Calculated properties

We ran r²SCAN on MoGeAs (P3212, no. 153) and found that its volume is 15.6 Å³ per atom.

When SiGeO4 (Cc) is calculated with HSE, the volume is 15.9 Å³ per atom.

When Ca3SiO (Imma) (+2% biaxial strain in the (001) plane) is calculated with r2SCAN+D3(BJ), the volume is 21.0 Å³ per atom. Experimentally, unstrained Ca3SiO (Pnma) has a volume of 20.98 Å³/atom (diffraction).

When MgLiN (P42/mmc) is calculated with r²SCAN, the volume is 11.4 Å³ per atom.

We ran r2SCAN+rVV10 on the Mo-Pt compound MoPt5 (Cmmm, no. 65) and found that its volume is 15.1 Å³ per atom.

We ran BEEF-vdW on W (wolfram) (Pm-3n, no. 223) and found that its volume is 16.4 Å³ per atom. Experimentally, it has a volume of 16.42 Å³/atom (diffraction).

When Hf4CuZnN2 (hafnium copper zinc nitride) (P-6m2, no. 187) is calculated with MS-PBEl, the volume is 15.1 Å³ per atom.

When Zr3Ti3Sn2Si (zirconium titanium tin silicide) (P-62m, no. 189) is calculated with WC, the volume is 19.4 Å³ per atom.

When Sn6Si3Ge (R3m) (at 3 GPa) is calculated with PBE0, the volume is 27.5 Å³ per atom.

When the Nb-Ru-Mo compound NbRuMo2 (F-43m, no. 216) is calculated with mBEEF, the volume is 15.4 Å³ per atom.

We ran GGA-PBEsol on SrSnP (strontium tin phosphide) (P4/nmm, no. 129) and found that its volume is 27.7 Å³ per atom.

We ran HSE06+D3(BJ) on MgB2F8 (C2/m, no. 12) (remark: doubtful) and found that its volume is 11.7 Å³ per atom.

When Ge3S5Se (Cm, no. 8) is calculated with optB88-vdW, the volume is 20.9 Å³ per atom.

We ran GGA-PBEsol on BaCN2 (barium carbodiimide) (R-3m, no. 166) and found that its volume is 20.1 Å³ per atom.

When LiCuInAlSe4 (I-4) is calculated with HISS, the volume is 23.6 Å³ per atom.

When ordered Mg0.5Hg0.5Se0.5Te0.5 (Cm, no. 8) is calculated with SevenNet-l3i5 (machine-learned potential), the volume is 32.4 Å³ per atom.